Simulation summary

## Bi<sub>2</sub>Te<sub>3</sub>, S incorporated on the Te sublattice (6-fold site) in a sheet, 1-in-21 replacement
DFT (PBE) results
ionization potential: 5.43 eV

## HfZrN<sub>2</sub>Cl<sub>2</sub>, neutral Hf vacancy in a sheet, supercell of 24 atoms
DFT (PBEsol) results
height between the outermost atoms: 6.245 Å
mean outward shift of the defect site's first shell of neighbours: 0.119 Å
largest shift of a host atom: 0.151 Å

## tetragonal MoO<sub>2</sub>
LAK results
density of states within about 0.4 eV of the Fermi level: 0.227 states/eV per atom
spin polarisation near the Fermi level: 99.97 %
largest spin moment on one atom: 1.918 μB

## ZrB<sub>2</sub>, (11-20) surface slab, about 8 Å thick, with scandium in place of the outermost zirconium
WC results
work function: 3.49 eV

## brownmillerite-type Sr<sub>2</sub>In<sub>2</sub>O<sub>5</sub>
DFT (PBE) results
volume: 16.1 Å³ per atom
measured: volume = 15.46 Å³/atom (diffraction)

## Bi<sub>2</sub>Sb<sub>4</sub>Se<sub>2</sub>Te<sub>7</sub> (P1), neutral Sb vacancy (site 3 of 4), 30-atom cell, μ<sub>i</sub> = μ<sub>i</sub>(pure element)
PET-OMat-S+D3(BJ) (machine-learned potential) results
formation energy: 1.59 eV

## (11-20)-oriented AuYS<sub>2</sub> surface (P3m1), 6.6 Å slab
DFT (PBE) results
remark: doubtful: the cells may differ in a second way, such as a distortion that only some of them made, so their differences needn't come from the stated change
mean distance to the nearest neighbour: 2.488 Å
shortest distance between two atoms: 2.398 Å

## (110)-oriented CaHfIrZn surface (F-43m), 9.4 Å slab
DFT (PBEsol) results
computed band gap: 0.00 eV

## SnTiO<sub>4</sub> (P312)
DFT (PBEsol) results
formation energy: -2.18 eV per atom

## WSSe (R3m), sheet, 3 layers
HSE06@PBE results
remark: doubtful
electron affinity: 2.97 eV

## LiH<sub>2</sub>N (Fddd), Si incorporated on the N sublattice, 25% Si substitution
DFT (PBE) results
lattice constant a: 7.498 Å
lattice constant b: 7.982 Å
lattice constant c: 10.84 Å
mean distance from the doped site to its 2 nearest neighbours: 1.529 Å
change in volume per atom: 22.55 %

## YCl (R-3m), nanosheet, 2 layers thick
DFT-LDA results
density of states within about 0.2 eV of the Fermi level: 1.566 states/eV per atom

## YSc<sub>2</sub>AlN<sub>4</sub> (Pmm2)
r2SCAN meta-GGA results
remark: doubtful: the cell and its end members may not have kept one structure
energy of mixing from YSc3N4 and YAl3N4 in the Pmmm structure: 75.49 meV/atom

## Hf<sub>2</sub>ZrS<sub>6</sub> (P-3m1), As incorporated on the S sublattice (site 2 of 3), 1-in-24 replacement
r²SCANh results
remark: doubtful
net spin moment of the cell: 0.000 μB
largest spin moment on one atom: 0.000 μB

## Sb2Se3 (Pnma), sheet, 1 layer
HSE06@PBE results
ionization potential: 5.45 eV
measured: Sb2Se3 (orthorhombic, Pbnm setting, Pnma): ionisation energy = 5.13 eV ((100) face, XPS valence band edge and secondary electron cut-off)

## gamma-TiCu (P4/nmm), (001) surface, 11.8 Å film
DFT (PBEsol) results
work function: 4.20 eV

## Ga<sub>4</sub>Al<sub>2</sub>P<sub>5</sub>N (C2)
r2SCAN meta-GGA results
lattice constant a: 5.301 Å
lattice constant b: 15.73 Å
lattice constant c: 5.297 Å
β of the conventional cell: 90.08 °

## (11-20)-oriented B<sub>4</sub>N<sub>3</sub>P surface (P3m1), 5.4 Å slab
DFT (PBEsol) results
surface energy: -0.16 J/m²

## α-Fe, substitutional Ti impurity, 1-in-32 replacement
DFT (PBE) results
remark: doubtful
density of states within about 0.4 eV of the Fermi level: 0.890 states/eV per atom
spin polarisation near the Fermi level: 28.02 %
net spin moment of the cell: 65.93 μB
largest spin moment on one atom: 2.373 μB

## (11-20)-oriented ScCu<sub>2</sub>N<sub>2</sub>Cl surface (P-6m2), 7.9 Å slab
DFT (PBEsol) results
surface energy: 0.64 J/m²

## (11-20)-oriented BiP surface (R3m), 12.2 Å slab
SCAN results
electron affinity: 4.39 eV

## gamma-InSe (R3m), sheet, 3 layers
r²SCAN+D4 results
computed smallest direct gap: 1.211 eV
measured: bulk InSe (rhombohedral, R3m): smallest direct gap = 1.35 eV

## (11-20)-oriented ZrMoN<sub>2</sub> surface (P-6m2), 5.9 Å slab
DFT-LDA results
density of states within about 0.2 eV of the Fermi level: 0.730 states/eV per atom

## In<sub>2</sub>YAlN<sub>4</sub> (Pm), Zn incorporated on the Y sublattice, 1-in-4 replacement
DFT (PBEsol) results
substitution energy: 4.49 eV